We ran r2SCAN on matlockite (PbClF) (P4/nmm) and found that its bulk modulus is 54 GPa.
Experimentally, Ga2O3 (C2/m) has a bulk modulus of 182.6 GPa (single crystal, resonant ultrasound spectroscopy). When orthorhombic gallia (Cmc2₁, No. 36) is calculated with r2SCAN, the bulk modulus is 60 GPa.
When alpha-ditantalum carbide (P-3m1, No. 164) is calculated with r2SCAN+D4, the bulk modulus is 276 GPa.
We ran r2SCAN on tetragonal Mg₅FeRh₆ (P4/mmm, No. 123) and found that its bulk modulus is 139 GPa.
We ran r2SCAN on tetragonal Li₂BaSiTe₄ (I-42m, No. 121) and found that its bulk modulus is 28 GPa.
We ran r2SCAN+rVV10 on rhombohedral zinc carbodiimide (R-3m, No. 166) and found that its bulk modulus is 129 GPa.
When Rb3Se2S (P-62m) is calculated with r2SCAN, the bulk modulus is 16 GPa.
In the lab, CaMoO4 (I41/a) shows a bulk modulus of 81.5 GPa (single crystal, 298 K, Reuss value from single-crystal elastic constants). When scheelite-type CaMoO4 (I41/a) is calculated with r2SCAN, the bulk modulus is 85 GPa.
When Ni8Ir3 (C2/m) is calculated with r2SCAN, the bulk modulus is 228 GPa.
We ran r2SCAN on orthorhombic La₃NS₃ (Pnma, No. 62) and found that its bulk modulus is 54 GPa.
We ran PBEsol on B2 MgRh and found that its bulk modulus is 128 GPa.
We ran r2SCAN on monoclinic Na₄Sr₂MgSi₂N₆ (C2/m, No. 12) and found that its bulk modulus is 84 GPa.
When triclinic GaTiF₆ (P-1, No. 2) is calculated with r2SCAN+U, the bulk modulus is 29 GPa.
We ran r2SCAN on tetragonal KCa₂LaF₈ (P4/mmm, No. 123) and found that its bulk modulus is 76 GPa.
When orthorhombic RbSeO₂F (Pnma, No. 62) is calculated with r2SCAN+rVV10, the bulk modulus is 23 GPa.
When Nb3As (P42/n) is calculated with r2SCAN, the bulk modulus is 192 GPa.
We ran r2SCAN on hexagonal TlSc₃N₂ (P6₃/mmc, No. 194) and found that its bulk modulus is 130 GPa.
When tetragonal Sc₂TcSi₂ (P4/mbm, No. 127) is calculated with r2SCAN, the bulk modulus is 140 GPa.
When Cu2SiSeS2 (Imm2) is calculated with r2SCAN+rVV10, the bulk modulus is 86 GPa.
When orthorhombic YPt₂Si (Pnma, No. 62) is calculated with r2SCAN, the bulk modulus is 157 GPa.
We ran PBEsol on Dy2MgTiO6 (P21/c) and found that its bulk modulus is 177 GPa.
When tetragonal Mn₂Fe (I4/mmm, No. 139) is calculated with r2SCAN, the bulk modulus is 98 GPa.
We ran r2SCAN on hexagonal HfMoC₂ (P6₃/mmc, No. 194) and found that its bulk modulus is 305 GPa.
When tetragonal Pr₂ZnBi₄ (P-4m2, No. 115) is calculated with r2SCAN, the bulk modulus is 56 GPa.
When Zr4AsTe5 (C2/m) is calculated with r2SCAN+rVV10, the bulk modulus is 57 GPa.
When trigonal AlSiSe₃ (P-31m, No. 162) is calculated with r2SCAN+rVV10, the bulk modulus is 37 GPa.
We ran r2SCAN on NaTe2IO8 (C2/c) and found that its bulk modulus is 54 GPa.
We ran r2SCAN on hexagonal Ba₃Co(CN)₃ (P6₃/m, No. 176) and found that its bulk modulus is 56 GPa.
We ran r2SCAN on tetragonal MnFe₂Co₃ (P4/mmm, No. 123) and found that its bulk modulus is 206 GPa.
In experiments on Sb2S3 (Pnma), the bulk modulus is 27.2 GPa (300 K, synchrotron powder XRD). When stibnite antimony(III) sulfide is calculated with r2SCAN+rVV10, the bulk modulus is 29 GPa.
We ran r2SCAN on tetragonal CsInTe₂ (I4/mcm, No. 140) and found that its bulk modulus is 16 GPa.
We ran r2SCAN on tetragonal Sc₄SiSe₃ (I4/mmm, No. 139) and found that its bulk modulus is 85 GPa.